Computed values

HfTiW2Mo2 (space group Imm2), -2% biaxial strain in the (001) plane by AM05 → density of states within about 0.2 eV of the Fermi energy 0.487 states/eV per atom
Zn7S4Se3 (space group R3m, no. 160) by Stillinger-Weber (force field) → G_VRH 31.22 GPa, VRH Young's modulus 83.28 GPa, C11 125.4 GPa, C12 62.09 GPa, C13 60.32 GPa, C33 136.6 GPa
RbCdScN2 (space group P-4m2, no. 115) by LDA → C13 16.01 GPa, C33 87.10 GPa, C44 3.01 GPa, ν_VRH 0.344
TiSe2O6 (space group P21/c, no. 14), (001)-plane biaxial strain: +1.6% by PBEsol → cell parameter a 4.843 Å, lattice parameter b 8.492 Å, c-axis lattice parameter 6.775 Å, ρ_calc 3.896 g/cm³, ⟨d_NN⟩ 1.741 Å, minimum first-shell coordination distance d_min of O 1.712 Å [measured: TiSe2O6 (P21/c): a = 4.741, b = 8.255, c = 6.755 Å (crystal structure determination, on the paper's own axes)]
TaSi2C3 (space group Cm) by PET-OMat-S (machine-learned potential) (remark: without LO-TO splitting) → maximum zone-center phonon frequency (no LO-TO splitting) 1433 1/cm
Ba2LiScO4 (space group P4/mmm, no. 123) by PBEsol → computed E_g 1.8 eV
Ta2NbMoC4 (space group C2/m, no. 12), (100)-plane biaxial strain: +1.5% by PBEsol → cell parameter a 10.23 Å, lattice parameter b 3.165 Å, c-axis lattice parameter 5.505 Å, ρ_calc 11.34 g/cm³, ⟨d_NN⟩ 2.201 Å, minimum first-shell coordination distance d_min of Mo 2.226 Å
SiSn (space group Imm2, no. 44) by SevenNet-0 (machine-learned potential) → volume 27 A^3/atom
IrMn (space group Cmmm) by PBEsol (remark: not the ground state) → total magnetic moment per atom 1.7 Bohr magnetons per atom
MnAl2Te4 (space group Fmm2, no. 42), (001) biaxial strain, ε_∥ = -2.4%, ε_⊥ = 0 by PBE → total magnetic moment per atom 0.0 Bohr magnetons per atom
TiSiO4 (space group Cmmm, no. 65) by GW (G0W0 from LDA) → computed E_g (direct) 2.878 eV
cubic ZrO2 (space group Fm-3m, no. 225) by MS2 → hole effective mass (harmonic mean over directions) 0.702 mₑ
CaF2-type PtGa2, lattice fixed to that of PtAl2 by LDA → density of states within about 0.2 eV of the Fermi energy 0.373 states/eV per atom, average band velocity magnitude at E_F 10.72 10⁵ m/s, G_VRH 22.04 GPa, VRH Young's modulus 62.91 GPa, C11 163.4 GPa, C12 133.5 GPa
Al3PAsSb (space group P3m1), +1.5% shear strain between [0001] and [11-20] by r²SCAN → lowest zone-center optical phonon frequency (negative if imaginary) 58.54 1/cm
Ga2TeSe (space group P3m1, no. 156), (0001)-plane biaxial strain: -0.8% by PBE+D3(BJ) → cell parameter a 3.907 Å, c-axis lattice parameter 16.24 Å, ρ_calc 5.354 g/cm³, ⟨d_NN⟩ 2.512 Å, minimum first-shell coordination distance d_min of Se 2.519 Å, first-shell Se bond distance (max.) 2.519 Å
BaNi2Si2O7 (space group Cmcm, no. 63) by r²SCAN → largest on-site spin moment 1.690 μB
WSe2, two-dimensional structure by HSE06 → computed E_g 2.0 eV
2H-MoTe2 by LDA → hole effective mass (harmonic mean over directions) 1.503 mₑ
CdGeS2 (space group I4/mcm), on the lattice of CdSnS2 by PBEsol → ⟨d_NN⟩ 2.528 Å, mean distance d_avg of the 4 nearest atoms from the Ge site 2.313 Å
Mn2OSe (space group R-3m, no. 166) by PBEsol → volume 14 A^3/atom
Ti5NbC3N3 (space group Cm, no. 8), -1.6% axial strain in the [100] direction by PET-OMat-S (machine-learned potential) → strain energy per atom 3.096 meV/atom, uniaxial stress (+ tensile, − compressive) -6.099 GPa
Si3C2Ge (space group I-4m2, no. 119), (001) biaxial strain, ε_∥ = -4.5%, ε_⊥ = 0 by PBEsol → ⟨d_NN⟩ 1.923 Å, minimum first-shell coordination distance d_min of Si 1.847 Å, first-shell Si bond distance (max.) 1.869 Å
InGaSe2 (space group P4/mmm, no. 123) by PBEsol → volume 22 A^3/atom
NbAs (space group I41md), +1.5% biaxial strain in the (100) plane by PET-OMat-S (machine-learned potential) → volume 18 A^3/atom [measured: unstrained NbAs (I41md): volume = 17.39 Å³/atom (diffraction)]
Co2NiSi3 (space group P-3m1, no. 164), lattice fixed to that of Co2NiAl3 by PBE → ⟨d_NN⟩ 2.449 Å, mean distance d_avg of the 8 nearest atoms from the Si site 2.487 Å
CaFe2GeO6 (space group C2, no. 5) by r²SCAN → largest on-site spin moment 4.120 μB
TaNbN2 (space group P3m1) by PBE → density of states within about 0.2 eV of the Fermi energy 0.254 states/eV per atom, average band velocity magnitude at E_F 3.254 10⁵ m/s
PbAl2HfO6 (space group P4/mmm, no. 123) by GW (G0W0 from PBE) → computed E_g (direct) 4.288 eV
AgBiGe2P4 (space group I-4, no. 82), (001)-plane biaxial strain: +2% by r²SCAN → density of states within about 0.2 eV of the Fermi energy 0.115 states/eV per atom
SiC (space group P3m1, no. 156), (0001)-plane biaxial strain: +1.5% by PBE0@PBE → computed E_g 3.2 eV [measured: unstrained SiC (4H, P63mc): band gap = 3.2 eV (indirect)]
Pb6Hg2S3Se5 (space group Pm, no. 6) by r²SCAN → volume 28 A^3/atom
Ge8SSe4Te3 (space group Pm, no. 6) by LDA → computed E_g 0.6 eV